DFT results

HISS run on CrTa4NbC6 (P2/m) finished: V/N = 11 A^3/atom
r²SCAN run on CuAu-ordered copper indium disulfide finished: hole effective mass (harmonic mean over directions) = 0.235 m0, median photon energy hν for optical transitions = 4.542 eV [measured: CuInS2 (roquesite, I-42d): hole mass 1.3 m_e (Hall effect)]
HSE06 run on CaAg2 (P6/mmm) finished: formation energy from the elements = -0.2 eV per atom [measured: CaAg2 (KHg2 type, Imma): formation enthalpy -72.31 kJ/mol (solution calorimetry)]
PBE0 run on AlB2P2Sb (P3m1) finished: computed band-gap energy = 1.7 eV
M06-2X run on B4SbAsP2 (Pm) finished: computed lowest direct band-gap energy E_dir = 3.472 eV
MS0 run on Ti2As (Pnma) finished: density of electronic states g(E) within roughly 0.4 eV on either side of the Fermi level = 0.749 states/eV per atom
HSE06 run on Mg5CuIn (P4/mmm) finished: density of electronic states g(E) within roughly 0.2 eV on either side of the Fermi level = 0.270 states/eV per atom
r²SCAN run on Bi₂GaZr₃Hf₃ (P6̄2m), +3% biaxial strain in the (11-20) plane finished: density of electronic states g(E) within roughly 0.2 eV on either side of the Fermi level = 0.296 states/eV per atom, mean biaxial stress (tension positive) = 5.160 GPa
MS-PBEl run on PtRh₂Y₃ (P4/mmm) finished: V/N = 20 A^3/atom
N12 run on Ir₂Nb₅Zr (P4̄m2) finished: V/N = 17 A^3/atom
AK13 run on KBaP (F-43m), +1.2% biaxial strain in the (110) plane (remark: doubtful) finished: average electron effective mass = 1.41 m0
HSE06 run on Y2TeO6 (I-42m) finished: calculated density = 5.203 g cm⁻³, mean nearest-neighbour (NN) spacing = 2.006 angstrom, a-axis length = 4.050 angstrom, lattice parameter c = 15.62 angstrom, mean distance d_avg of the 4 nearest atoms from the Te site = 1.798 angstrom